Computed values

formula  symmetry  case  theory  remark  result  measured
Ge2STe (010) surface  Cm, no. 8  8.1 Å film  HSE06 hybrid DFT  -  EA 3.85 eV  -
PbMgSeTe (11-20) surface  R3m, no. 160  4.3 Å film  HSE06@PBE  -  theoretical Eg 2.57 eV  -
Li2ZnGeO4 (lithium zinc orthogermanate)  C2/m, no. 12  (010) face, 7.3 Å film  DFT (PBEsol)  -  surface energy γ 1.28 J/m^2  -
AlFeLa2O6  R-3, no. 148  Ni_Fe center, 1 in 4  PW91  -  theoretical highest occupied to lowest unoccupied eigenvalue gap 0.000 eV  -
Al2PAs  R3m, no. 160  -  DFT (PBEsol)  -  directional harmonic mean hole mass ⟨1/mh*⟩⁻¹ 0.275 mₑ; GH 42.72 GPa; Hill Young's modulus EH 108.6 GPa; elastic stiffness c11 144.5 GPa; elastic stiffness c12 51.10 GPa  -
Al3Ga3AsP5  Cm, no. 8  -  DFT (PBEsol)  -  ρ_calc 3.478 g/cm³; mean nearest-neighbor separation 2.367 angstrom; length of lattice vector a 16.90 angstrom; lattice constant b 3.885 angstrom; c 7.768 angstrom; ∠(a, c) of the conventional cell 103.3 deg  -
3R-tungsten(IV) sulfide  R3m, no. 160  two-dimensional structure, 1 layer  GLLB-SC  -  directional harmonic mean hole mass ⟨1/mh*⟩⁻¹ 0.411 mₑ  -
rock-salt strontium monoselenide  Fm-3m, no. 225  -  SevenNet-l3i5 (machine-learned potential)  -  cell volume per atom 31.3 Å³ per atom  volume 30.23 Å³/atom (diffraction)
AlB5N6  Cm, no. 8  two-dimensional structure, 2 layers  r2SCAN+rVV10  doubtful  IP 5.84 eV  -
VNbN2  P-6m2, no. 187  Zr_Nb center, 25% Zr  DFT (PBE)  -  length of lattice vector a 2.886 angstrom; c 5.553 angstrom; average distance from the dopant site to its 6 nearest neighbors 2.258 angstrom; change in cell volume per atom 1.796 %  -
SnTiW2S8  C2/m, no. 12  -  PET-OMAD-S (machine-learned potential)  -  formation energy per atom -0.71 eV atom⁻¹  -
H12CrN4Cl2I  C2/m, no. 12  N_Cl[0] center, 40-atom cell  DFT (PBEsol)  doubtful  largest atomic spin magnetic moment 2.846 μB  -
CsLuS2  R-3m  (11-20) surface, 4.0 Å film  HSE06@PBE  -  theoretical direct band gap 3.918 eV  -
AuCoSi2 (100) surface  Pmn21, no. 31  5.3 Å film  DFT (PBEsol)  doubtful: it includes the strain energy of another functional's geometry  surface energy γ 1.53 J/m^2  -
Al2GaIn2As5  R3m, no. 160  -  MACE-MPA-0 (machine-learned potential)  -  formation energy per atom -0.33 eV atom⁻¹  -
Sc2AlN3  Cmc21  (100) surface, 16.0 Å film  PW91  -  IP 2.73 eV  -
WSi2 (tungsten silicide)  -  film, in (101) orientation,, about 9 Å thick, with Ge for the outermost Si  DFT (PBE)  -  workfunction 4.80 eV  -
PdTeSe (11-20) surface  P3m1, no. 156  7.9 Å film  DFT (PBE)  -  mean density of states in a window of roughly ±0.2 eV centred on EF 0.517 states/eV per atom  -
Nb2WCrN2  P4mm  -  DFT (PBE)  -  mean density of states in a window of roughly ±0.4 eV centred on EF 0.353 states/eV per atom  -
GaAlO3  R32  neutral Ga vacancy, 40-atom cell, from the pure elements  r2SCAN meta-GGA  doubtful: it includes the strain energy of another functional's geometry  defect formation energy 9.43 eV  -
AlScSe3  P3m1, no. 156  Cd_Al center, 1 in 7  PET-OMat-S+D3(BJ) (machine-learned potential)  -  substitution energy 0.93 eV  -
wurtzite SiGe (10-10) surface  P63mc, no. 186  13.5 Å film, hydrogen-capped  AM05  -  EA 3.42 eV  -
HfGeSi4N8  I-4, no. 82  -  HSE06@PBE  -  theoretical Eg 3.69 eV  -
Zn2Mg6Te7Se  Imm2, no. 44  -  DFT (PBEsol)  -  electron effective mass m* 0.27 mₑ  -
orthorhombic copper germanium selenide (100) surface  -  6.0 Å film  DFT (PBEsol)  -  surface energy γ 0.39 J/m^2  -
W  Im-3m  (111) surface, 10.9 Å film  DFT (PBEsol)  -  surface energy γ 3.87 J/m^2  W (Im-3m): mean surface energy 2.9 J/m²
SnGeSb2Te5  Cm  (010) surface, 6.1 Å film  HSE06 hybrid DFT  -  theoretical direct band gap 0.772 eV  -
NaCl-type scandium monoantimonide (001) surface  -  17.6 Å film  PBE+rVV10L  -  mean density of states in a window of roughly ±0.2 eV centred on EF 0.187 states/eV per atom  -
CoNi3Si2  P21/m  (010) surface, 7.3 Å film  DFT (PBEsol)  -  workfunction 5.05 eV  -
WVN2 (100) surface  Imm2, no. 44  7.0 Å film  DFT (PBEsol)  -  workfunction 4.56 eV  -
diamond cubic Si  Fd-3m  (110) surface, 9.6 Å film, hydrogen-capped  HSE06@PBE  -  theoretical Eg 1.68 eV  bulk Si (diamond cubic, Fd-3m): band gap 1.12 eV (300 K, absorptance spectroscopy with Tauc analysis)
In3NAs2  P3m1, no. 156  S_As center (site 2 of 2), 25% S  DFT (PBEsol)  -  mean density of states in a window of roughly ±0.4 eV centred on EF 0.217 states/eV per atom  -